Task: estimate the r2SCAN result for Cd2SiO4 (space group Fd-3m).
Answer: formation energy -1.95 eV/atom

Task: estimate the r2SCAN result for KPaO3 (space group Pm-3m).
Answer: formation energy -3.37 eV/atom

Task: estimate the r2SCAN result for NaBaPtSb (space group F$\bar{4}$3m).
Answer: formation energy -0.59 eV/atom

Q: What does r2SCAN give for WRe$_{2}$AlSi (space group I4mm)?
A: The formation energy is -0.27 eV/atom.

Q: What does r2SCAN give for Ni4SiP (space group P4/mmm)?
A: The formation energy is -0.46 eV/atom.

Q: What does r2SCAN give for Ca$_{3}$Mg$_{4}$Si$_{4}$ (space group Pm)?
A: The formation energy is -0.27 eV/atom.

Q: What does r2SCAN give for Ba$_{3}$Gd$_{2}$Lu$_{2}$O$_{9}$ (space group R3)?
A: The formation energy is -3.44 eV/atom.

Task: estimate the r2SCAN+rVV10 result for tetragonal lithamide.
Answer: formation energy -0.59 eV/atom
In the lab, it shows a formation enthalpy of -182 kJ/mol (tetragonal, 298 K).

Task: estimate the r2SCAN result for KLaHfO$_{4}$ (space group P$\bar{4}$2$_{1}$m).
Answer: formation energy -3.35 eV/atom

Q: What does r2SCAN give for Mg$_{2}$ScSbO$_{6}$ (space group R3)?
A: The formation energy is -2.75 eV/atom.

Task: estimate the r2SCAN result for K$_{2}$NiH$_{4}$ (space group I4/mmm).
Answer: formation energy -0.26 eV/atom

Q: What does r2SCAN+rVV10 give for TlNdTe$_{4}$ (space group P4/nbm)?
A: The formation energy is -0.86 eV/atom.

Task: estimate the r2SCAN+rVV10 result for Pd4Pb5 (space group R3m).
Answer: formation energy -0.22 eV/atom

Task: estimate the PBEsol result for MgVIr$_{2}$ (space group Fm$\bar{3}$m).
Answer: formation energy -0.35 eV/atom

Q: What does r2SCAN give for Y$_{3}$Sc$_{3}$CoNi$_{2}$ (space group P$\bar{6}$2m)?
A: The formation energy is -0.20 eV/atom.

Task: estimate the r2SCAN+rVV10 result for Na2BaSiTe4 (space group I-42m).
Answer: formation energy -1.03 eV/atom

Task: estimate the r2SCAN+rVV10 result for NaLaTiO4 (space group P4/nmm).
Answer: formation energy -3.29 eV/atom

Q: What does r2SCAN give for ReRh (space group Pmma)?
A: The formation energy is -0.20 eV/atom.

Task: estimate the r2SCAN result for SmOs$_{2}$B$_{2}$ (space group Fddd).
Answer: formation energy -0.53 eV/atom

Q: What does r2SCAN give for CoNiGe$_{2}$ (space group Pmn2$_{1}$)?
A: The formation energy is -0.18 eV/atom.

Task: estimate the r2SCAN result for LuRh6SiP3 (space group P-6m2).
Answer: formation energy -1.01 eV/atom

Q: What does vdW-DF3-opt2 give for SnSb$_{2}$Te$_{4}$ (space group R$\bar{3}$m)?
A: The formation energy is -0.17 eV/atom.
Measurements on it find a formation enthalpy of -143.6 kJ/mol (powder, 298 K, EMF of concentration cells).

Task: estimate the r2SCAN+rVV10 result for Ga$_{2}$SeS$_{2}$ (space group Imm2).
Answer: formation energy -0.76 eV/atom

Task: estimate the r2SCAN result for CaZnO$_{2}$ (space group Pnma).
Answer: formation energy -2.39 eV/atom